Simulation summary

[r2SCAN+D3(BJ)] ordered Ba0.5Sr0.5Ga2 in F-43m: volume per atom = 23.4 Å3/atom
[LDA] AlSiCN in P3m1, -1.5% biaxial strain in the (11-20) plane: volume per atom = 9.9 Å3/atom
[PBEsol] ordered CuTa0.25Nb0.75O3 in C2: volume per atom = 13.8 Å3/atom
[SOGGA] LiIrS2 in R-3m: volume per atom = 15.5 Å3/atom
[LDA] Nb2WRuC4 in P3m1: volume per atom = 10.5 Å3/atom
[PBEsol] MgSiO3 in C2/m, +0.8% biaxial strain in the (001) plane: volume per atom = 10.2 Å3/atom [expt.: unstrained MgSiO3 (Pbca): volume 10.42 Å³/atom (diffraction)]
[MACE-MPA-0 (machine-learned potential)] Mg4Zn2GeO8 in I4/mmm: volume per atom = 10.4 Å3/atom
[r2SCAN] IrAuSn4 in P4/mmm: volume per atom = 23.2 Å3/atom
[r2SCAN+rVV10] NiCu7 in Fm-3m: volume per atom = 11.1 Å3/atom
[PBEsol] SrMgZn2 in Amm2: volume per atom = 24.1 Å3/atom
[PBEsol] Ta6O in C2/m, +2.4% biaxial strain in the (001) plane: volume per atom = 16.4 Å3/atom
[r2SCAN] InAl5Sb6 in C222: volume per atom = 30.4 Å3/atom
[MS-PBEl] Si5C3 in I-42m, -1.5% uniaxial strain along [001]: volume per atom = 12.5 Å3/atom
[LDA] VPd2Ag in P4/mmm: volume per atom = 14.2 Å3/atom
[rev-vdW-DF2] Mg3ZnGa2Al3 in P-62m: volume per atom = 18.2 Å3/atom
[MACE-MPA-0+D3(BJ) (machine-learned potential)] ZrS3 in P2_1/m: volume per atom = 20.7 Å3/atom
[WC] AgSc3As2Se2 in P-4m2: volume per atom = 27.0 Å3/atom
[LDA] scheelite-type YAsO4: volume per atom = 11.2 Å3/atom [expt.: YAsO4 (I41/amd): volume 12.40 Å³/atom (diffraction)]
[BEEF-vdW] Föppl-structure LiO, +1% biaxial strain in the (11-20) plane: volume per atom = 8.4 Å3/atom [expt.: unstrained LiO (P63/mmc): volume 8.47 Å³/atom (diffraction)]
[r2SCAN+rVV10] CdNiC2O6 in R-3, -1% biaxial strain in the (0001) plane: volume per atom = 9.9 Å3/atom
[r2SCAN+D3(BJ)-ATM] SrScAgSe3 in Cmcm: volume per atom = 23.7 Å3/atom
[LDA] Ca2AlAsO6 in Fm-3m: volume per atom = 9.9 Å3/atom
[PBEsol] TaAl2W6Ti3 in Imm2: volume per atom = 15.7 Å3/atom
[MACE-MPA-0 (machine-learned potential)] ordered CuInS0.5Te1.5 in C2: volume per atom = 28.8 Å3/atom